DFT results

rhombohedral tetraaluminium tricarbide, ε_biax = -1.6% in the (0001) plane | GGA-PBEsol | (0001) out-of-plane strain: 0.481 %
HfSiC2 [P3m1], +0.8% biaxial strain in the (0001) plane | optB88-vdW | harmonic average of the effective mass of holes over crystal directions: 1.296 m₀ | strain energy per atom: 1.405 meV per atom | mean biaxial stress (tension positive): 2.133 GPa
wurtzite ZnO [P63mc], +1% uniaxial strain along [0001] | GLLB-SC | computed E_gap: 2.29 eV [experimental value: unstrained ZnO (wurtzite, P63mc): band gap 3.2 eV]
Ca3Ga3SnGe2H3 [R3] | GGA-PBEsol | longitudinal sound velocity vl (polycrystalline): 4.766 km s⁻¹ | polycrystalline transverse sound velocity: 2.908 km s⁻¹ | ΘD (elastic): 365.8 K
rock-salt RbF [Fm-3m] | DFT-LDA | V/N: 20.5 Å³/atom [experimental value: volume 22.43 Å³/atom (diffraction)]
B1 Ga1 P2 [P3m1], ε_biax = +1.2% in the (0001) plane | GGA-PBEsol | V/N: 15.9 Å³/atom
ceria (ceric oxide) [Fm3̄m], ε_biax = -0.75% in the (001) plane | WC | V/N: 13.1 Å³/atom [experimental value: unstrained CeO2 (Fm-3m): volume 13.19 Å³/atom (295 K, diffraction)]
fluorite CdF2 [Fm-3m], at 12 GPa | WC | computed Eg^dir: 3.504 eV [experimental value: CdF2 (Fm-3m) at ambient pressure: smallest direct gap 8.7 eV]
half-Heusler titanium nickel stannide, at p = 7.5 GPa | GGA-PBE | average electron effective mass: 0.74 m₀ [experimental value: TiNiSn (half-Heusler, F-43m): electron mass 1.9 m_e (polycrystal, 1.3e+19 carriers per cm³, 298 K, density-of-states, derived from Seebeck coefficient and carrier density, minor Ti6Sn5 and Sn phases, Seebeck and Hall)]
rock-salt caesium fluoride | GGA-PBE | isotropic shear modulus μ (Hill approximation): 9.53 GPa | Hill-averaged Young's modulus: 24.80 GPa | c11: 37.43 GPa | c12: 12.57 GPa | c44: 7.97 GPa | Poisson's ratio (Hill): 0.302 [experimental value: shear modulus 9.61 GPa (NaCl structure, polycrystal, 298 K, Voigt-Reuss-Hill average of single-crystal constants, from single-crystal elastic constants), Young's modulus 25.41 GPa (NaCl structure, polycrystal, 298 K, Voigt-Reuss-Hill average of single-crystal constants, from single-crystal elastic constants), C11 50.8 GPa (300 K), C12 13.8 GPa (NaCl structure), C44 7.03 GPa (NaCl structure, single crystal, 298 K, adiabatic, ultrasonic), Poisson's ratio 0.318 (Voigt-Reuss-Hill average of Haussühl's measured elastic constants)]
Re1 W1 [Pm3̄m] | GGA-PBEsol | mass density: 20.26 g cm⁻³ | mean nearest-neighbour distance: 2.701 Å | cell parameter a: 3.118 Å | ⟨d⟩ from the Re site to its 8 NNs: 2.701 Å
Heusler ZrPd₂Al | r2SCAN meta-GGA | electronic density of states near the Fermi level (within about 0.2 eV): 0.639 states/eV per atom | mean magnitude of the group velocity on the Fermi surface: 4.491 10⁵ m/s
Mo1 N1 Ti1 [I4̄m2] | GGA-PBE | electronic density of states near the Fermi level (within about 0.2 eV): 0.551 states/eV per atom
zinc orthosilicate [Fd3̄m] | GGA-PBEsol | softest optical mode frequency at q = 0 (negative if unstable): 94.61 cm⁻¹ | directionally averaged lattice thermal conductivity κL at 300 K: 8.646 W/m·K | direction-averaged lattice contribution to the thermal conductivity at 300 K with every element isotopically pure: 8.828 W/m·K
rhombohedral Sb [R-3m], +2% biaxial strain in the (0001) plane, other dimensions held | GGA-PBEsol | mean nearest-neighbour distance: 2.952 Å | smallest first-neighbour distance of antimony: 2.952 Å | longest Sb bond length in the first coordination shell: 2.952 Å
3R-copper(I) gallium oxide | GGA-PBEsol (remark: doubtful) | harmonic average of the effective mass of holes over crystal directions: 1.559 m₀
Cd2SeS [P-4m2] | Stillinger-Weber (force field) | V/N: 26.2 Å³/atom
cadmium(II) telluride, ε_biax = +0.5% in the (001) plane | HSE06@PBE | computed E_gap: 1.39 eV [experimental value: unstrained CdTe (zincblende, F-43m): band gap 1.49 eV (298 K, direct)]
AlB2-type scandium diboride [P6/mmm] | GGA-PBEsol | in-plane ρλ product: 9.075 10⁻¹⁶ Ω m² | ρλ along the c-axis: 10.96 10⁻¹⁶ Ω m²
iridium, ε_biax = +3% in the (001) plane | r2SCAN meta-GGA | basal-plane ρe-ph at 300 K: 6.174 uOhm cm | phonon-limited resistivity along the c axis at 300 K: 6.599 uOhm cm | EPC constant λ: 0.528 | mean free path of electrons at 300 K: 6.528 nm [experimental value: unstrained Ir (Fm-3m): electron–phonon coupling constant 0.34 (by McMillan's formula, from Tc and Debye temperature with mu* = 0.13); unstrained Ir (fcc, Fm-3m): resistivity 4.7 μΩ cm (298 K), resistivity 5.3 μΩ cm (273 K)]
ordered In₀.₅Al₀.₅P [P3m1], ε_biax = -1.6% in the (0001) plane | PBE+SOC | harmonic average of the effective mass of holes over crystal directions: 0.340 m₀
cubic perovskite caesium cadmium fluoride [Pm3̄m], ε_biax = +1% in the (001) plane | HSE06@PBE | computed E_gap: 5.20 eV
Li2CuGe [F-43m] | DFT-LDA | V/N: 12.1 Å³/atom
Mo1 N2 Ti1 [R3m] | GGA-PBE | V/N: 12.2 Å³/atom